Simulation summary

## Zr2SnS2Se4 in P3m1
r2SCAN+D3(BJ) results
mean atomic volume: 24.7 A^3/atom

## In₃VO₄Cl₄ in No. 42
BEEF-vdW results
mean atomic volume: 20.3 A^3/atom

## Ga₂Fe₆C in No. 123
MACE-MPA-0 (machine-learned potential) results
mean atomic volume: 11.3 A^3/atom

## In₂CuAgTe₄ in No. 82, under 2 GPa pressure
DFT-r2SCAN results
mean atomic volume: 30.9 A^3/atom

## bcc V
MS-PBEl results
mean atomic volume: 13.4 A^3/atom
experiment: volume = 13.88 Å³/atom (diffraction)

## Sr4As2HBr in R-3m
PET-OMAD-S (machine-learned potential) results
mean atomic volume: 29.4 A^3/atom

## WVGe₄ in No. 12
DFT-HSE06 results
mean atomic volume: 14.6 A^3/atom

## In₃Zr₆CAs₂ in No. 8
DFT-PBEsol results
mean atomic volume: 20.7 A^3/atom

## TaTl₃S₄ in No. 217
DFT-PBEsol results
mean atomic volume: 27.4 A^3/atom
experiment: volume = 28.20 Å³/atom (diffraction)

## monoclinic Ag₂CO₃, under 7.5 GPa pressure
MACE-MPA-0 (machine-learned potential) results
mean atomic volume: 12.0 A^3/atom
experiment: Ag2CO3 (P21/m) at ambient pressure: volume = 12.57 Å³/atom (diffraction)

## GaAl3As3Sb in P3m1
DFT-r2SCAN results
mean atomic volume: 24.4 A^3/atom

## MgAs₂O₆ in No. 162
AM05 results
mean atomic volume: 10.1 A^3/atom

## BiLiCs₂Br₆ in No. 225
SCAN results
mean atomic volume: 34.7 A^3/atom

## α-GeTe in R3m, +1% biaxial strain in the (0001) plane
DFT-r2SCAN results
mean atomic volume: 28.2 A^3/atom
experiment: unstrained GeTe (Fm-3m): volume = 27.27 Å³/atom (diffraction)

## ordered HfTa₀.₅Nb₀.₅Ge in No. 115
PET-MAD-S 1.6 (machine-learned potential) results
mean atomic volume: 18.3 A^3/atom

## MoW₂B₂ in No. 127
DFT-PBEsol results
mean atomic volume: 11.3 A^3/atom

## ordered Cd₀.₂Zn₀.₈Se₀.₈Te₀.₂ in No. 160
DFT-HSE06 results
mean atomic volume: 25.4 A^3/atom

## Ce₂N₂Se in No. 164, biaxially strained by -3% in the (0001) plane
r2SCAN+rVV10+SOC results
mean atomic volume: 17.8 A^3/atom

## B₄CO₄ in No. 82, under 5 GPa pressure
PET-OMAD-S (machine-learned potential) results
mean atomic volume: 6.5 A^3/atom

## MgGeN₂ in No. 122
MS1 results
mean atomic volume: 11.7 A^3/atom

## Ga₆P₂As₃Sb in No. 115, biaxially strained by +3% in the (001) plane
DFT-HSE06 results
mean atomic volume: 23.7 A^3/atom

## Ra₄AsP₃H₄ in No. 160
DFT-r2SCAN results
mean atomic volume: 27.6 A^3/atom

## SnN in No. 189
DFT-PBEsol results
mean atomic volume: 14.2 A^3/atom

## GaAl₂BaSi in No. 107
DFT-r2SCAN results
mean atomic volume: 21.9 A^3/atom